DFT results

1. Hf4Si2CN (P-3m1, No. 164): hybrid DFT (HSE06) calculated energy gap 0.00 eV
2. MgB2C2 (Pnnm, No. 58), +5.4% shear, axes [010] and [001]: optB88-vdW calculated energy gap 1.51 eV
3. SbP5 (Cm, No. 8), in the AsP5 lattice: TASK calculated energy gap 0.42 eV
4. Cd3Sn3Se2Te4 (C2/m, No. 12): DFT-PBEsol calculated energy gap 0.00 eV
5. CaSnO3 (Cmcm), -1% uniaxial strain along [100]: r²SCAN0 calculated energy gap 5.61 eV [lab value: unstrained CaSnO3 (Pnma): band gap = 4.6 eV (powder, diffuse reflectance)]
6. Ca4OS3 (Pmn21): DD-RSH-CAM calculated energy gap 4.92 eV
7. AlNbO4 (I-4m2), -2% biaxial strain in the (001) plane: DFT-PBEsol calculated energy gap 1.71 eV
8. NaAlSe2 (I4/mcm): DFT (LDA) calculated energy gap 2.24 eV
9. Ge5Si (I-4m2), +0.8% biaxial strain in the (001) plane: DFT (LDA) calculated energy gap 0.22 eV
10. Zn6S3Se2Te (P3m1, No. 156): hybrid DFT (HSE06) calculated energy gap 1.24 eV
11. PbSn5Se6 (C2/m, No. 12), +2.4% shear, axes [001] and [010]: DFT (r2SCAN) calculated energy gap 0.00 eV
12. Ba4C3F (Pm-3m, No. 221), in the Ba4O3F lattice: HISS calculated energy gap 0.00 eV